DFT results

At the PBEsol level, SrPdF4 in I4/mcm shows a bulk modulus B0 of 71 GPa. At the r2SCAN level, KGaGe in P6_3/mmc shows a bulk modulus B0 of 34 GPa. At the r2SCAN level, Sc2Mg2C in R-3m shows a bulk modulus B0 of 60 GPa. At the r²SCAN+rVV10 level, AsN9 in P2_1/c shows a bulk modulus B0 of 15 GPa. According to r2SCAN, NdRh3Sb2 in C2/m has a bulk modulus B0 of 144 GPa. According to r²SCAN+rVV10, Sc5Si2Sb2 in Cmce has a bulk modulus B0 of 82 GPa. According to r2SCAN, Cu3TaSe2S2 in Cmm2 has a bulk modulus B0 of 41 GPa. At the r²SCAN+U level, LiBa4CuO4(CO3)2 in I-42m shows a bulk modulus B0 of 77 GPa. At the r2SCAN level, β-Dy2B4O9 shows a bulk modulus B0 of 168 GPa. According to PBEsol, Sc2CO in R-3m has a bulk modulus B0 of 173 GPa. According to r2SCAN, NiPd2 in I4/mmm has a bulk modulus B0 of 188 GPa. According to r2SCAN, Zn5Se4S in I-4m2 has a bulk modulus B0 of 68 GPa. At the r2SCAN level, Ti3Si in Cmcm shows a bulk modulus B0 of 132 GPa. According to r2SCAN, Nd2CuSnO6 in P21/m has a bulk modulus B0 of 159 GPa. According to r2SCAN, Y24Al7MoO48 in P1 has a bulk modulus B0 of 150 GPa. As measured, AgGaO2 (3-layer polytype, R-3m) has a bulk modulus of 169 GPa (powder, synchrotron XRD to 9.7 GPa). According to r²SCAN+rVV10, 2H-AgGaO2 has a bulk modulus B0 of 166 GPa. At the r2SCAN level, Gd2AlGe6 in C2/m shows a bulk modulus B0 of 81 GPa. According to r2SCAN, PbZr4S8 in R-3m has a bulk modulus B0 of 43 GPa. According to r2SCAN, TaPd6Cd in P4/mmm has a bulk modulus B0 of 179 GPa. According to r2SCAN, Sc2RuRh in Fm-3m has a bulk modulus B0 of 153 GPa. At the r2SCAN level, Mn3Al5 in I4/mmm shows a bulk modulus B0 of 98 GPa. According to r²SCAN+rVV10, CaTb2Se4 in P2/m has a bulk modulus B0 of 47 GPa. At the LDA level, ScZr3 in P6_3/mmc shows a bulk modulus B0 of 94 GPa. At the r2SCAN level, Ir2ZrSi in Cmcm shows a bulk modulus B0 of 247 GPa.